Simulation summary

At the GGA-PBEsol level, Mn₅B₂Si [I4/mcm] shows a volume of 9.5 Å3/atom. At the CHGNet 0.3.0 (machine-learned potential) level, Ti₂CN [R-3m] (under biaxial strain of -3% in the (0001) plane) shows a volume of 9.6 Å3/atom. According to GGA-PBEsol, Al₂RhRu [P2/m] has a volume of 13.1 Å3/atom. At the PET-OMAD-S (machine-learned potential) level, NbTa₂C₃ [P-6m2] shows a volume of 11.3 Å3/atom. At the LDA level, zincblende Sn₀.₅Ge₀.₅ (external pressure of 4.5 GPa) shows a volume of 26.3 Å3/atom. At the PET-OMat-S (machine-learned potential) level, ordered InSb₀.₈As₀.₂ [R3m] (-3% [0001] uniaxial strain) shows a volume of 34.6 Å3/atom. According to CHGNet 0.3.0 (machine-learned potential), ordered Sn₀.₂₅Si₀.₇₅O₂ [Pmmm] (under biaxial strain of -2% in the (001) plane) has a volume of 8.8 Å3/atom. At the r²SCAN level, LaRu2P2 [I4/mmm] shows a volume of 17.8 Å3/atom. According to GGA-PBEsol, BeZrSi [P6₃/mmc] (under biaxial strain of -2% in the (11-20) plane) has a volume of 13.8 Å3/atom. At the GGA-PBEsol level, Ga₅InN₆ [Cm] (under biaxial strain of -1% in the (001) plane) shows a volume of 11.9 Å3/atom. According to GGA-PBEsol, HgCd₂MgTe₄ [Cm] has a volume of 33.9 Å3/atom. Measurements on As2Te3 (C2/m) find a volume of 28.25 Å³/atom (diffraction). According to SevenNet-l3i5+D3(BJ) (machine-learned potential), As₂Te₃ [C2/m] has a volume of 27.5 Å3/atom. According to rev-vdW-DF2, BiSnSbTe₄ [R3m] has a volume of 33.5 Å3/atom. According to PET-MAD-S 1.6 (machine-learned potential), ordered Si₀.₅Sn₀.₅ [Imm2] has a volume of 27.1 Å3/atom. According to r²SCAN+rVV10, Sn2S3Se [Cm] (at 3 GPa) has a volume of 22.1 Å3/atom. According to rev-vdW-DF2, ordered W₀.₅Mo₀.₅S₂ [P-6m2] has a volume of 17.9 Å3/atom. In the lab, CuP2 (P21/c) shows a volume of 16.14 Å³/atom (diffraction). At the GGA-PBEsol level, CuP₂ [P2₁/c] shows a volume of 15.6 Å3/atom. According to GGA-PBE, AlGa₅As₆ [P3m1] (-1.6% [1-100] uniaxial strain) has a volume of 23.7 Å3/atom. At the SevenNet-l3i5 (machine-learned potential) level, AlLu₂ScO₆ [R3] shows a volume of 11.9 Å3/atom. According to GGA-PBEsol, HgCdK₂Cl₆ [P4/mmm] (external pressure of 1.5 GPa) has a volume of 27.0 Å3/atom. At the r²SCAN level, Ti₂SnBa₃O₉ [P4/mmm] (external pressure of 15 GPa) shows a volume of 12.3 Å3/atom. As measured, unstrained Sn (I4/mmm) has a volume of 29.51 Å³/atom (diffraction). At the LAK level, body-centered tetragonal Sn [I4/mmm] (under biaxial strain of -1.2% in the (110) plane) shows a volume of 29.6 Å3/atom. At the GGA-PBE level, Hf4Zr3Sn [Pmm2] (-1% uniaxial strain along [010]) shows a volume of 22.7 Å3/atom. According to PET-OMat-S (machine-learned potential), AgKCl₂ [P4/mmm] has a volume of 26.7 Å3/atom. According to GGA-PBE, AuC₆ [P6/mmm] (external pressure of 6 GPa) has a volume of 11.4 Å3/atom. According to GGA-PBEsol, Cu7Zn [P2/m] has a volume of 11.6 Å3/atom. According to PET-OMAD-S (machine-learned potential), YGaAl2N4 [P-42m] has a volume of 12.4 Å3/atom. According to r²SCAN, Si7Ge [P-43m] (+2.4% biaxial strain in the (001) plane) has a volume of 21.0 Å3/atom. At the PET-MAD-S 1.6 (machine-learned potential) level, Ti3Nb2Al3 [P63/mcm] (+1.5% biaxial strain in the (10-10) plane) shows a volume of 17.7 Å3/atom. At the GGA-PBEsol level, HfTa2C3 [P-3m1] shows a volume of 11.3 Å3/atom. Experimentally, unstrained La2O3 (Ia-3) has a volume of 18.62 Å³/atom (diffraction). According to GGA-PBE, La₂O₃ [P6/mmm] (under biaxial strain of +2% in the (0001) plane) has a volume of 24.1 Å3/atom. At the PET-MAD-S 1.6+D3(BJ) (machine-learned potential) level, Ca₃NCl₃ [Pm-3m] shows a volume of 21.8 Å3/atom.